{"compound": "tetragonal Tl2FBr", "space_group": "P4/mmm", "method": "SevenNet-0 (machine-learned potential)", "volume [Å³/atom]": 31.6}
{"compound": "AlBNP", "space_group": "P-6m2", "method": "PET-MAD-S 1.6+D3(BJ) (machine-learned potential)", "volume [Å³/atom]": 14.3}
{"compound": "tetragonal HfGeO4", "space_group": "P-4m2", "method": "r2SCAN", "volume [Å³/atom]": 10.4, "experiment": "HfGeO4 (I41/a): volume 10.34 Å³/atom (diffraction)"}
{"compound": "hexagonal Cr3Mn3Bi2", "space_group": "P-6m2", "method": "PBE", "volume [Å³/atom]": 15.8}
{"compound": "rhombohedral Bi2PtSnO6", "space_group": "R-3", "method": "SevenNet-0 (machine-learned potential)", "volume [Å³/atom]": 14.3}
{"compound": "orthorhombic Ga2AlSb3", "space_group": "Imm2", "system": "1.5 GPa", "method": "PBE", "volume [Å³/atom]": 29.2}
{"compound": "tetragonal TiWO5", "space_group": "I4mm", "method": "r2SCAN", "volume [Å³/atom]": 17.3}
{"compound": "tetragonal Ba2HfZrO6", "space_group": "P4/mmm", "system": "1.5 GPa", "method": "PBEsol", "volume [Å³/atom]": 14.3}
{"compound": "monoclinic ZrTa2NbN4", "space_group": "P2/m", "method": "r2SCAN+rVV10", "volume [Å³/atom]": 11.0}
{"compound": "trigonal GeBiSb3S7", "space_group": "P3m1", "system": "2 GPa", "method": "LDA", "volume [Å³/atom]": 21.6}
{"compound": "rhombohedral ordered RuGe0.25Si0.75", "space_group": "R3", "method": "PET-OMat-S (machine-learned potential)", "volume [Å³/atom]": 13.6}
{"compound": "cubic BaTaO3", "space_group": "Pm-3m", "method": "LDA", "volume [Å³/atom]": 13.2}
{"compound": "wurtzite Si0.5Ge0.5", "space_group": "P6_3mc", "system": "(11-20) in-plane biaxial strain of +2.4%", "method": "PET-OMAD-S (machine-learned potential)", "volume [Å³/atom]": 22.0}
{"compound": "tetragonal CsPbI2Br", "space_group": "P4/mmm", "method": "LDA", "volume [Å³/atom]": 44.1, "experiment": "CsPbI2Br (P21/m): volume 48.16 Å³/atom (295 K, diffraction)"}
{"compound": "tetragonal RbI3", "space_group": "I4/mmm", "method": "PBEsol", "volume [Å³/atom]": 40.8}
{"compound": "orthorhombic V3B4", "space_group": "Immm", "system": "(001) in-plane biaxial strain of +1.6%", "method": "LDA", "volume [Å³/atom]": 8.3, "experiment": "unstrained V3B4 (Immm): volume 8.62 Å³/atom (295 K, diffraction)"}